ordered In$_{0.5}$Ga$_{0.5}$P$_{0.75}$Sb$_{0.25}$ [Cmm2, No. 35] / r²SCAN+rVV10 / electron effective mass m*: 0.08 mₑ
Al$_{6}$As$_{5}$Sb [P-4m2, No. 115] / r²SCANh / calculated band gap E$_{g}$: 1.88 eV
AlCdSiN$_{3}$ [P2$_{1}$, No. 4], +3% biaxial strain in the (100) plane, other dimensions held / DFT (r2SCAN) / calculated band gap E$_{g}$: 2.19 eV
PdRh$_{2}$Ru [P4/mmm, No. 123] / HSE12s / calculated band gap E$_{g}$: 0.00 eV
Ir$_{2}$HfSi$_{2}$ [I4/mmm, No. 139] / hybrid DFT (HSE06) / formation energy per atom: -1.02 eV per atom
Lu3GaC [Pm-3m] / DFT (PBEsol) (remark: without LO-TO splitting) / maximum zone-center phonon frequency (no LO-TO splitting): 391 cm⁻¹
orthorhombic magnesium silicon nitride [Pna2$_{1}$, No. 33] / M05 / calculated lowest direct bandgap: 7.338 eV [measured: MgSiN2 (Pna21): smallest direct gap = 6.35 eV (film, optical transmittance)]
TaMoTiSe$_{6}$ [P3m1, No. 156] / vdW-DF3-opt2 / density of electronic states g(E) within roughly 0.2 eV on either side of the Fermi level: 0.469 states/eV per atom
In3Al2N4Sb [R3m] / optB88-vdW / formation energy per atom: -0.46 eV per atom
Mo2O3 [R-3c] / TASK / density of electronic states g(E) within roughly 0.2 eV on either side of the Fermi level: 0.130 states/eV per atom
molybdenum monoarsenide [P6$_{3}$/mmc, No. 194] / HISS (remark: without LO-TO splitting) / maximum zone-center phonon frequency (no LO-TO splitting): 340 cm⁻¹
CaInSiH [P3m1] / rSCAN / hole conductivity effective mass (directional harmonic mean): 0.475 mₑ
Sn$_{3}$PtLa [I4mm, No. 107] / r²SCAN+SOC / cell volume per atom: 25.8 A^3/atom
Pb4SnSTe4 [R-3m] / vdW-DF / calculated band gap E$_{g}$: 0.51 eV
WAlScO$_{6}$ [P312, No. 149] / DFT (PBEsol) / hole conductivity effective mass (directional harmonic mean): 1.715 mₑ / G$_{H}$: 91.18 GPa / VRH Young's modulus: 234.7 GPa / elastic modulus C$_{11}$: 353.6 GPa / elastic modulus C$_{12}$: 150.1 GPa
AlZnLa [Imm2, No. 44], +2% biaxial strain in the (001) plane / SevenNet-0 (machine-learned potential) / cell volume per atom: 23.8 A^3/atom